- CrGa2O5 (P2/m, no. 10): r²SCAN+U volume 10.6 Å³/atom
- α-B2O3 (P3121): PBE0 volume 9.5 Å³/atom [observed: volume = 9.05 Å³/atom (diffraction)]